Simulation summary

With r²SCAN+U, we obtain for CoNiTl₂Cl₆ (space group #51) a cell volume per atom of 23.1 Å^3/atom.
Calculations on Co₃MnCa₂Si₄ (space group #21) with r²SCAN yield a cell volume per atom of 15.2 Å^3/atom.
With r²SCAN, we obtain for Ba2YbNbO6 (space group Fm-3m) a cell volume per atom of 14.8 Å^3/atom.
With r²SCAN, we obtain for NaInGe2O6 (space group C2/c) a cell volume per atom of 12.6 Å^3/atom. Experiment gives it a volume of 12.54 Å³/atom (293 K, diffraction).
Calculations on elpasolite GaKCs₂F₆ with r²SCAN+rVV10 yield a cell volume per atom of 17.6 Å^3/atom.
Calculations on Sc3Rh5B2 (space group P4/mbm) with r²SCAN yield a cell volume per atom of 13.8 Å^3/atom. Experiment gives it a volume of 13.68 Å³/atom (diffraction).
With r²SCAN+rVV10, we obtain for BeCsCl₃ (space group #62) a cell volume per atom of 27.1 Å^3/atom.
Calculations on niningerite (magnesium sulphide) with r²SCANh yield a cell volume per atom of 17.6 Å^3/atom. As measured, it has a volume of 17.61 Å³/atom (diffraction).
With HSE06+D3, we obtain for Al₂ZnSiSb₄ (space group #121) a cell volume per atom of 27.3 Å^3/atom.
With r²SCAN, we obtain for RuYCa₂O₆ (space group #1) a cell volume per atom of 12.7 Å^3/atom.
Calculations on InLuTeO₆ (space group #150) with r²SCANh yield a cell volume per atom of 12.7 Å^3/atom.
With r²SCAN+rVV10, we obtain for NbTeCl₃ (space group #2) a cell volume per atom of 27.2 Å^3/atom.
Calculations on BaGe₂S₄ (space group #5) with r²SCAN yield a cell volume per atom of 26.0 Å^3/atom.
Calculations on LaNbSe2Br5 (space group F222) with r²SCAN+D4 yield a cell volume per atom of 34.3 Å^3/atom.
Calculations on Zn₄AgPt₃ (space group #139) with r²SCAN yield a cell volume per atom of 14.4 Å^3/atom.
Calculations on lithium metaphosphate (space group #72) with HSE yield a cell volume per atom of 12.1 Å^3/atom. In the lab, LiPO3 (P21/c) shows a volume of 11.91 Å³/atom (diffraction).
With GGA-PBE, we obtain for palladium chloride (space group #175) a cell volume per atom of 37.1 Å^3/atom. As measured, PdCl2 (Pnnm) has a volume of 23.33 Å³/atom (diffraction).
With r²SCAN, we obtain for Sn₃Rh₄Ti₂ (space group #166) a cell volume per atom of 17.2 Å^3/atom.
With GGA-PBE, we obtain for LiMnBi (space group P4/nmm) a cell volume per atom of 21.2 Å^3/atom.
With r²SCAN+U, we obtain for Rb3Co4O8 (space group P1) a cell volume per atom of 17.1 Å^3/atom.
With r²SCAN, we obtain for ZnLi₄N₂ (space group #71) (non-spin-polarized) a cell volume per atom of 13.0 Å^3/atom.
Calculations on BaZnO2 (space group I-42d) (no spin) with r²SCAN+U yield a cell volume per atom of 15.7 Å^3/atom. In the lab, BaZnO2 (P3121) shows a volume of 17.00 Å³/atom (diffraction).
Calculations on Rh₄YSi₂ (space group #136) with GGA-PBE yield a cell volume per atom of 15.7 Å^3/atom.
With HSE, we obtain for lanthanum sesquiselenide (space group #62) a cell volume per atom of 28.1 Å^3/atom.